DFT results

With HSE, we obtain for Zn2Si2P3As in C2 a volume of 20 Å³/atom.

Experiment gives ZnSiO3 (C2/c) a volume of 11.05 Å³/atom (diffraction). With r2SCAN+rVV10, we obtain for ilmenite-type ZnSiO3 in R-3 a volume of 9 Å³/atom.

Experimentally, unstrained NaLuS2 (R-3m) has a volume of 21.69 Å³/atom (300 K, diffraction). Calculations on sodium lutetium sulfide (NaLuS2) in R-3m ((0001) in-plane biaxial strain of -3%) with OFR2 yield a volume of 20 Å³/atom.

With rev-vdW-DF2, we obtain for TaWS2Te2 in P3m1 a volume of 23 Å³/atom.